DFT results

cerium copper hafnium nitride CeCuHf2N4 in Cmcm, No. 63, under biaxial strain of +0.8% in the (001) plane | r2SCAN | V/N 12.4 Å^3/atom
Sn3S2Te4 in P3m1, No. 156 | mBEEF | density of states N(E) averaged over approximately EF ± 0.2 eV 0.298 states/eV per atom
platinum lead hydride PtPbH6 in R-3m, No. 166 | HSE06+BSE | refractive index n at 589 nm with electron-hole interaction 3.001
PtSe2O6F2 in P-3, No. 147, using the PtS2O6F2 cell parameters | r²SCAN+rVV10 | density of states N(E) averaged over approximately EF ± 0.4 eV 0.371 states/eV per atom
SiSn in P-3m1, No. 164, -1% axial strain in the [11-20] direction | HSE06 | unit cell dimension a 4.237 Å | c lattice constant 13.90 Å | ρ_calc 4.541 g/cm3 | average nearest-neighbour interatomic distance 2.526 Å | d_min(Si–first shell) 2.340 Å | distance from Si to its farthest first-shell neighbor 2.613 Å
intermetallic CoNi2In in P4/mmm, No. 123 | PET-OMat-S (machine-learned potential) | formation energy per atom 0.08 eV/atom
Cs2K2Zn4Sb3P in Cm, No. 8, +2.4% axial strain in the [001] direction | HSE06 | V/N 33.0 Å^3/atom
PbGe3Te4 in Pm-3m, No. 221 | r2SCAN | V/N 29.0 Å^3/atom
A-type yttrium oxide, -3% axial strain in the [11-20] direction | PBEsol | conduction-band effective mass 0.79 mₑ
HgZn4SSe4 in I-4m2 | PET-OMat-S (machine-learned potential) (remark: without LO-TO splitting) | maximum zone-center phonon frequency (no LO-TO splitting) 279 1/cm
CoNi2Al8 in P-1 | HSE06 | V/N 14.8 Å^3/atom
intermetallic CuInSn in R3m, No. 160 | PBEsol | density of states N(E) averaged over approximately EF ± 0.2 eV 0.410 states/eV per atom | mean Fermi speed 10.76 10⁵ m/s
Sc5As4Se in I4/m, No. 87 | PET-OMAD-S (machine-learned potential) | V/N 19.8 Å^3/atom
molybdenum | HSE06 | density of states N(E) averaged over approximately EF ± 0.2 eV 0.427 states/eV per atom | mean Fermi speed 10.15 10⁵ m/s
BeZnSi2As4 in I-42m, No. 121 | PBEsol+D3 | V/N 19.6 Å^3/atom
XeCl2 in I4/mmm | r²SCAN+D3(BJ) | V/N 43.4 Å^3/atom
lead tin zinc selenide PbSn2ZnSe4 in P2/m, No. 10 | PET-OMat-S (machine-learned potential) | isotropic shear modulus μ (Hill approximation) 17.90 GPa | isotropic Young's modulus in the Voigt–Reuss–Hill (VRH) scheme 47.95 GPa | VRH Poisson's ratio 0.340 | polycrystalline longitudinal sound velocity 3.367 km s⁻¹ | transverse sound velocity vt of the polycrystalline aggregate 1.659 km s⁻¹ | Debye temperature from elastic wave velocities 186.3 K
cesium zirconium iodide CsZrI3 in P63/mmc, No. 194, using the CsTiI3 cell parameters | r2SCAN | density of states N(E) averaged over approximately EF ± 0.2 eV 0.613 states/eV per atom
LiTaI6 in C2/m | MGGAC | hole effective mass (harmonic mean over directions) 0.913 mₑ
PAt3 in R-3 | rev-vdW-DF2 | hole effective mass (harmonic mean over directions) 0.677 mₑ | isotropic shear modulus μ (Hill approximation) 10.14 GPa | isotropic Young's modulus in the Voigt–Reuss–Hill (VRH) scheme 24.35 GPa | elastic stiffness coefficient c11 34.38 GPa | elastic stiffness coefficient c12 6.41 GPa
uranium cobalt germanide UCo2Ge2 in I4/mmm, No. 139, +2.4% biaxial strain in (001), no Poisson relaxation | HSE06 | density of states N(E) averaged over approximately EF ± 0.2 eV 0.339 states/eV per atom | near-EF spin polarization 41.66 % | largest single-site spin moment (m_max) 2.546 μ_B
Zn2Hg2SSe3 in P3m1, +0.8% biaxial strain in the (0001) plane | HSE06 | V/N 25.7 Å^3/atom
BaCdAsF in P4/nmm, No. 129, ε = +1.5% along [001], all other strain components zero | evGW0@PBEsol | calculated Eg^dir 1.681 eV
K3NbO2SeS in Cmm2, No. 35 | HSE06 | configurational energy (Cm ordering taken as zero) 1.828 meV atom⁻¹
VTaCSe2 in P3m1, No. 156 | HSE06+D3(BJ) (remark: without LO-TO splitting) | maximum zone-center phonon frequency (no LO-TO splitting) 632 1/cm
Ca4SbBr5 in C2/m, No. 12, -1.5% axial strain in the [010] direction | r2SCAN | hole effective mass (harmonic mean over directions) 0.543 mₑ | energy relative to the unstrained structure 1.011 meV atom⁻¹ | uniaxial normal stress (compression negative) -0.645 GPa
scandium palladium germanide Sc5PdGe4 in P4/mmm, No. 123 | PBEsol | V/N 18.0 Å^3/atom
intermetallic PdIn3 in Pmmn, No. 59 | PBEsol | V/N 21.5 Å^3/atom
bismuth in P63/mmc, No. 194 | SCAN+rVV10 | V/N 30.3 Å^3/atom [expt.: Bi (R-3m): volume 34.99 Å³/atom (4 K, diffraction)]
intermetallic LuZn4 in I4/mmm, No. 139 | PBEsol | Debye temperature from elastic wave velocities 251.1 K
Bi6O8Se in R-3, No. 148 | MACE-MPA-0 (machine-learned potential) | elastic stiffness coefficient c44 13.85 GPa | VRH Poisson's ratio 0.222 | polycrystalline longitudinal sound velocity 2.434 km s⁻¹ | transverse sound velocity vt of the polycrystalline aggregate 1.455 km s⁻¹ | Debye temperature from elastic wave velocities 178.8 K
lanthanum indium mercury sulfide LaInHgS3 in Cmcm, No. 63 | PBEsol | V/N 27.0 Å^3/atom